DFT results

| formula | symmetry | case | theory | remark | result | lab value |
|---|---|---|---|---|---|---|
| MnPtGa | #194 | - | optB86b-vdW | - | magnetic moment 1.14 μB per atom | saturation moment per atom = 0.8767 μB (Ni2In type, powder, 4 K, VSM magnetometry) |
| TiVN2 | #187 | at a pressure of 4 GPa | r²SCAN | - | density of states within about 0.2 eV of the Fermi level 0.510 states/eV per atom; mean Fermi velocity 2.935 10⁵ m/s | - |
| β-Ge3N4 | - | P63 starting geometry | GGA-PBEsol | - | lowest optical phonon at the zone centre (negative if imaginary) 105.3 cm⁻¹; mean electronic relative permittivity 5.128 | - |
| PtZnAl | #216 | - | GGA-PBE | - | lowest optical phonon at the zone centre (negative if imaginary) 167.8 cm⁻¹ | - |
| TaGa3 | #139 | biaxial ε∥ = +2%, (001) plane | GGA-PBEsol | - | lattice constant a 3.868 Å; lattice constant c 8.567 Å; density 10.11 g/cm³; mean distance to the nearest neighbour 2.735 Å; shortest distance from Ga to its first shell of neighbours 2.735 Å; longest distance from Ga to its first shell of neighbours 2.886 Å | unstrained TaGa3 (D022, I4/mmm): a = 3.796, c = 8.704 Å |
| TiVS3Se | #156 | at the lattice parameters of TiMoS3Se | DFT-LDA | - | density of states within about 0.2 eV of the Fermi level 0.687 states/eV per atom; largest spin moment on one atom 0.001 μB; spin polarisation near the Fermi level -13.58 % | - |
| Mo3Pd | Pm-3m | - | MACE-MPA-0 (machine-learned potential) | without LO-TO splitting | highest zone-center phonon 201 cm⁻¹ | - |
| P4O4SeTe | #12 | - | PBE+D3(BJ) | - | density 3.392 g/cm³; mean distance to the nearest neighbour 1.729 Å; lattice constant a 14.71 Å; lattice constant b 3.813 Å; lattice constant c 8.161 Å; β of the conventional cell 122.5 ° | - |